| formula | symmetry | case | lab value | method | remark | result |
|---|---|---|---|---|---|---|
| In$_4$Cu$_4$BiSb$_3$ | P$\bar{4}$3m, no. 215 | - | - | AM05 | doubtful | electronic density of states near the Fermi level (within about 0.4 eV) 0.482 states/eV per atom |
| ScAl$_3$O$_6$ | P$\bar{6}$m2, no. 187 | fixed ScGa$_3$O$_6$ cell | - | HSE06 hybrid DFT | - | ⟨d$_{NN}$⟩ 1.968 angstrom; mean distance between the Al site and its first-shell neighbors 2.029 angstrom |
| ZnGaAl | F-43m | - | - | SevenNet-0 (machine-learned potential) | - | lowest ω$_{opt}$(Γ) (< 0 if imaginary) 128.5 cm^-1 |
| PS2 | C2/m | - | - | HSE06+D3(BJ) | - | calculated electronic band gap 1.27 eV |
| ZrTaAl$_4$ | F$\bar{4}$3m, no. 216 | - | - | DFT (PBEsol) | - | B$_0$ 137 GPa |
| MgSnSe$_2$ | R$\bar{3}$m, no. 166 | at 2 GPa | - | HISS | - | calculated electronic band gap 0.47 eV |
| Na$_2$LiInCl$_6$ | R3, no. 146 | - | - | DFT (PBEsol) | - | average high-frequency dielectric constant 2.715; directionally averaged long-wavelength refractive index 1.648; birefringence (n$_e$ − n$_o$) -0.086 |
| Li$_4$BaAs$_2$ | R$\bar{3}$m, no. 166 | - | - | PET-OMAD-S (machine-learned potential) | - | B$_0$ 35 GPa |
| YAuZn2Ge | I4mm | - | - | PET-OMat-S (machine-learned potential) | - | elastic stiffness constant C$_{44}$ 37.58 GPa; Poisson's ratio from the Hill-averaged bulk and shear moduli 0.307; isotropic aggregate V$_P$ 4.003 km s⁻¹; polycrystalline transverse sound velocity 2.114 km s⁻¹; elastic Debye temperature θ$_D$ 262.6 K |
| AgHg2InSe2S2 | Cm | - | - | PET-MAD-S 1.6 (machine-learned potential) | without LO-TO splitting | ω$_{max}$(Γ) 277 cm^-1 |
| Mn3Si | Pm-3m | on the lattice of Mn3Ge | unstrained Mn3Si (Heusler type, Fm-3m): ordered moment 0.2 μB (for Mn, Mn II site, approximate) | r2SCAN meta-GGA | - | electronic density of states near the Fermi level (within about 0.2 eV) 0.643 states/eV per atom; ⟨v$_F$⟩ 2.724 10⁵ m/s; DOS spin polarization near E$_F$ -49.00 %; maximum local spin moment 3.240 μ_B |
| Pb$_3$MgSe$_2$Te$_2$ | R3m, no. 160 | - | - | PET-MAD-S 1.6 (machine-learned potential) | - | formation energy from the elements -0.72 eV/atom |
| CdBeSSe | P3m1, no. 156 | - | - | r2SCAN+rVV10 | - | effective mass of electrons 0.24 m0 |
| Sc2NbZn | P4/mmm | -3.6% biaxial strain in the (100) plane | - | PET-OMat-S (machine-learned potential) | - | total energy per atom referenced to zero strain 22.85 meV per atom; mean in-plane stress (negative in compression) -4.945 GPa |
| Ti$_4$AlC$_2$S | P$\bar{6}$m2, no. 187 | - | - | r2SCAN-L | - | formation energy from the elements -1.08 eV/atom |
| AgAuSn8 | C222 | +2% biaxial strain in the (100) plane | - | BEEF-vdW | doubtful: it relaxed to a cell whose proportions differ from the given one's by over 8% | average volume per atom 28.0 A^3/atom |
| Al$_2$BP$_2$As | P3m1, no. 156 | under biaxial strain of -1.5% in the (10$\bar{1}$0) plane, other dimensions fixed | - | DFT (PBEsol) | - | calculated minimum direct band gap 1.216 eV |
| rhombohedral Al4C3 | R-3m | - | volume 11.42 Å³/atom (diffraction) | r2SCAN meta-GGA | - | average volume per atom 11.5 A^3/atom |
| ScCuS2 | P3m1 | - | - | PET-MAD-S 1.6 (machine-learned potential) | - | lowest ω$_{opt}$(Γ) (< 0 if imaginary) 101.0 cm^-1 |
| HfPdCu4 | F-43m | - | - | r2SCAN meta-GGA | - | calculated electronic band gap 0.00 eV |
| VF$_2$Cl$_2$ | P2/c, no. 13 | at 4.5 GPa | - | PBEsol+DMFT | - | largest paramagnetic-state d-shell local moment at long times 1.038 μ_B; maximum equal-time d-shell moment 1.588 μ_B |
| Ba$_3$CaTa$_2$O$_9$ | P$\bar{3}$m1, no. 164 | - | - | DFT (PBEsol) | - | formation energy from the elements -3.14 eV/atom |
| Sn5SSe3Te | R3m | - | - | DFT (PBEsol) | - | formation energy from the elements -0.42 eV/atom |
| ScAlPAs | R3m, no. 160 | - | - | DFT (PBEsol) | - | effective mass of electrons 1.40 m0 |